Computed values

C<sub>3</sub>H<sub>9</sub>ClSi [P2<sub>1</sub>/m] by r²SCAN+rVV10 -> theoretical E<sub>gap</sub> 6.38 eV
C<sub>4</sub>H<sub>8</sub>I<sub>4</sub>Sn [P-42<sub>1</sub>c], +1.5% (110) biaxial strain, out-of-plane dimension fixed by HSE06+D3 -> theoretical E<sub>gap</sub> 4.24 eV
Pb5STe4 [Imm2] by vdW-DF3-opt1 (remark: doubtful: it includes the strain energy of another functional's geometry) -> formation energy per atom -0.42 eV/atom
Ta2MoSi2C5 [P3m1], P3m1 order with 21% unlike pairs by GGA-PBEsol -> atomic volume 12.2 Å^3/atom
Ge<sub>2</sub>Si<sub>11</sub>C [Imm2], +0.8% isotropic strain within the (100) plane by r²SCAN -> unit-cell parameter a 3.784 Å, b lattice parameter 3.744 Å, c lattice constant 37.65 Å, density ρ 2.903 g cm⁻³, average nearest-neighbor distance ⟨d<sub>NN</sub>⟩ 2.294 Å, shortest center-to-vertex distance in the C coordination polyhedron 2.117 Å
Ga<sub>5</sub>AlN<sub>5</sub>As [P3m1] by HSE -> theoretical E<sub>gap</sub> 0.00 eV
InAl<sub>2</sub>Co<sub>4</sub>Mn [Pmmm] by PBEsol+SOC -> mean density of states in a window of roughly ±0.2 eV centred on E<sub>F</sub> 0.594 states/eV per atom, max. atomic spin moment m<sub>s</sub> 2.928 μ_B, maximum absolute local orbital moment 0.022 μ_B
CrCu<sub>2</sub>SiSe<sub>4</sub> [I-42m] by PET-OMat-S (machine-learned potential) -> formation energy per atom -0.26 eV/atom
SrSbS<sub>4</sub> [P-1], +3% (001) biaxial strain, out-of-plane dimension fixed by r²SCAN -> strain-induced change in total energy 5.914 meV atom⁻¹, mean in-plane normal stress in the tension-positive convention 1.027 GPa
Bi<sub>3</sub>SbV<sub>4</sub>O<sub>16</sub> [P2], -1.6% isotropic strain within the (100) plane by revM06 -> theoretical E<sub>gap</sub> 4.83 eV
ZrNb2CrC4 [R3m] by r²SCAN -> mean density of states in a window of roughly ±0.2 eV centred on E<sub>F</sub> 0.270 states/eV per atom, spin polarization near E<sub>F</sub> 10.71 %, max. atomic spin moment m<sub>s</sub> 2.481 μ_B
cubic antiperovskite SnBa<sub>3</sub>O by DFT-LDA -> atomic volume 30.5 Å^3/atom [experiment: volume = 32.34 Å³/atom (diffraction)]
Ni<sub>5</sub>Fe [P4/mmm], +2% isotropic strain within the (001) plane by GGA-PBEsol -> theoretical E<sub>gap</sub> 0.00 eV
AsGaO3 [P4mm] by rev-vdW-DF2 -> effective mass of electrons 0.32 m_e
HgCaGe [Pnma] by r²SCAN -> mean density of states in a window of roughly ±0.4 eV centred on E<sub>F</sub> 0.228 states/eV per atom, total energy with respect to the P63/mmc structure 6.15 meV atom⁻¹
Mg5SSeTe3 [R3m], -1.2% uniaxial strain along [1-100] by GGA-PBEsol -> theoretical E<sub>gap</sub> 1.51 eV
Al<sub>2</sub>NiCo<sub>3</sub> [Cm] by HSE -> theoretical E<sub>gap</sub> 0.00 eV
Ge<sub>2</sub>MoTe<sub>4</sub> [C2/m] by PBEsol+DMFT -> largest paramagnetic-state d-shell local moment at long times 0.327 μ_B, maximum short-time (τ = 0) d-shell moment 1.849 μ_B, quasiparticle mass renormalisation 1.195
InPt<sub>3</sub> [I4/mmm], uniaxially strained by +2.4% along [110], zero transverse strain by r²SCAN+D3(BJ)-ATM+SOC -> theoretical E<sub>gap</sub> 0.00 eV [experiment: unstrained InPt3 (Cu3Au type, Pm-3m): band gap = 0 eV (a metal, no gap)]
GaPt<sub>2</sub>Si [P2<sub>1</sub>/m] by GGA-PBEsol -> atomic volume 15.3 Å^3/atom
Mg<sub>2</sub>As<sub>2</sub>O<sub>7</sub> [P-1] by GGA-PBEsol -> theoretical E<sub>gap</sub> 3.06 eV
CrAgBaTe<sub>3</sub> [P2<sub>1</sub>/m], spin-polarized, FM by GGA-PBEsol -> formation energy per atom -0.65 eV/atom
Y<sub>2</sub>Mg [I4/mmm] by GGA-PBEsol -> mean density of states in a window of roughly ±0.2 eV centred on E<sub>F</sub> 1.446 states/eV per atom, avg. Fermi velocity v<sub>F</sub> 1.941 10⁵ m/s
MnB<sub>2</sub> [P6/mmm] by r²SCAN -> total magnetic moment per atom 0.00 μ_B/atom [experiment: saturation moment per atom = 0.0633 μB (AlB2 type)]
SnAg<sub>4</sub>GeS<sub>6</sub> [Cm], under an applied pressure of 8 GPa by GGA-PBEsol -> atomic volume 19.2 Å^3/atom
AuFe<sub>4</sub>Mo [F-43m], +1% isotropic strain within the (001) plane by r²SCAN (remark: doubtful) -> atomic volume 13.3 Å^3/atom
NbZr2TiN2 [Amm2], on the lattice of HfZr2TiN2 by r²SCAN -> mean density of states in a window of roughly ±0.2 eV centred on E<sub>F</sub> 0.437 states/eV per atom
CS<sub>2</sub> [Cmce], under an applied pressure of 1.5 GPa by DFT-LDA -> enthalpy relative to the P42/mnm phase -24.73 meV atom⁻¹
ordered YSi<sub>1.25</sub>Ge<sub>0.75</sub> [C2] by GGA-PBEsol -> theoretical E<sub>gap</sub> 0.00 eV
Ag<sub>2</sub>PdY<sub>3</sub> [P4/mmm] by GGA-PBEsol -> reflectance R at λ = 589 nm 49.00 %, index of refraction n for 589 nm light 1.557, optical extinction coefficient at a wavelength of 589 nm 2.382, index of refraction n for 193 nm light 1.312, optical extinction coefficient at a wavelength of 193 nm 2.109
CdSr<sub>2</sub>GeN [P2<sub>1</sub>/m], -3% isotropic strain within the (001) plane by r²SCAN (remark: doubtful) -> strain-induced change in total energy 15.11 meV atom⁻¹
alpha-O [C2/m] by DFT-LDA -> effective mass of electrons 2.40 m_e